Computed values

| crystal | symmetry | case | theory | remark | result | experimental value |
|---|---|---|---|---|---|---|
| monoclinic yttrium orthoniobate(001) | P2/c, #13 | 10.5 Å thin film | HSE06@PBE | - | electron affinity 2.9 eV | - |
| monoclinic niobium(IV) chloride | C2/m, #12 | - | HSE06 | - | calculated band gap 2.0 eV | - |
| AlInN2 | Cm | - | MACE-MPA-0 (machine-learned potential) | - | energy of formation -0.7 eV per atom | - |
| rhombohedral NbTaLiNaS6 | R3, #146 | - | LDA | doubtful: it includes the strain energy of another functional's geometry | energy of mixing from Li2TaNbS6 and Na2TaNbS6 in the R3 structure 12.24 meV/atom | - |
| CoCuSn2 | P-3m1 | - | r²SCAN | - | density of states within about 0.2 eV of the Fermi level 0.587 states/eV per atom; mean Fermi velocity 5.903 10⁵ m/s | - |
| δ′-dititanium nitride | I4_1/amd, #141 | - | GGA-PBEsol | - | volume 12 Å³ per atom | volume = 12.58 Å³/atom (diffraction) |
| monoclinic Sc2AlIn3N6 (scandium aluminum indium nitride) | C2/m, #12 | (010)-oriented surface, 9.5 Å thin film | r²SCAN | - | ionization potential 4.1 eV | - |
| GaCsS2-mC16(001) | - | 8.3 Å thin film | GGA-PBE | - | ionization potential 5.2 eV | - |
| gallium monophosphide(110) | - | 5.8 Å thin film | GGA-PBEsol | - | calculated band gap 0.3 eV | bulk GaP (F-43m): band gap = 2.26 eV (300 K) |
| orthorhombic dicobalt carbide(001) | Pnnm, #58 | 7.1 Å thin film | GGA-PBE | - | density of states within about 0.2 eV of the Fermi level 1.435 states/eV per atom | - |
| ordered In0.5Ga0.5Te | - | neutral Te vacancy (V_Te) (next to 3 Ga) in a sheet, 36-atom cell, μ_i = μ_i(pure element) | PET-OMat-S+D3(BJ) (machine-learned potential) | - | defect formation energy 2.6 eV | - |
| gray antimony (Sb) | - | - | optB86b-vdW | doubtful | density of states within about 0.2 eV of the Fermi level 0.063 states/eV per atom | - |
| rhombohedral In4NP2As(11-20) | R3m, #160 | 6.1 Å thin film | GGA-PBE | - | electron affinity 4.4 eV | - |
| Cd8Zn4Se5S3Te4 | P1 | - | PET-MAD-S 1.6 (machine-learned potential) | - | shear modulus (Hill average) 17.28 GPa; Young's modulus (Hill average) 46.42 GPa; highest zone-centre vibration of the computed cell 289.4 cm⁻¹; energy of mixing from Cd2ZnSe2Te and Cd2ZnS2Te in the Cm structure -2.184 meV/atom | - |
| indium monoiodide | - | thin film exposing the (010) face, ~12 Å thick, outermost In replaced by K | HSE06@PBE | - | electron affinity 1.9 eV | - |
| monoclinic MoWS2Se2 | Pm, #6 | ultrathin sheet, 3-layer | HSE06@PBE | - | calculated smallest direct gap 1.839 eV | MoWS2Se2 (alloy, P63/mmc): optical gap = 1.74 eV (nanostructure, UV-Vis absorbance) |
| monoclinic Ge3Si5C5Sn3 | Pm, #6 | - | GGA-PBEsol | - | density of states within about 0.4 eV of the Fermi level 0.186 states/eV per atom | - |
| tetragonal Bi2CdS4 (bismuth cadmium sulfide) | I-42d, #122 | - | PBE0@PBE | - | calculated band gap 2.1 eV | - |
| rhombohedral ZnCdSeTe | R3m, #160 | neutral Cd vacancy (V_Cd), 28-atom supercell | PBE+D4 | - | calculated widest gap near the Fermi level 0.918 eV; calculated gap between filled and empty levels 0.000 eV | - |
| Ta2PdS6 | C2/m | - | rev-vdW-DF2 | - | lattice constant a 11.84 Å; lattice constant b 3.265 Å; lattice constant c 9.971 Å; density 6.315 g/cm³; mean distance to the nearest neighbour 2.411 Å; β of the conventional cell 115.7 ° | a = 11.787, b = 3.272, c = 9.971 Å (diffraction, on the paper's own axes) |
| FeF2 | P42/mnm | (001) surface, 5.6 Å film | GGA-PBE | not the ground state; doubtful: it includes the strain energy of another functional's geometry | surface energy 0.4 J/m² | - |
| monoclinic NbMo2ReS8 (niobium molybdenum rhenium sulfide) | Pm, #6 | ultrathin sheet, 2-layer | rev-vdW-DF2 | doubtful | ionization potential 5.2 eV | - |
| Sb2Se2Te | R3m | Bi substituting for Te, 1 in 7 | PBE+D3(BJ) | - | substitution energy 0.6 eV | - |
| Ga3Al2AsSb4 | Imm2 | - | rSCAN | doubtful: it includes the strain energy of another functional's geometry | energy of formation -0.3 eV per atom | - |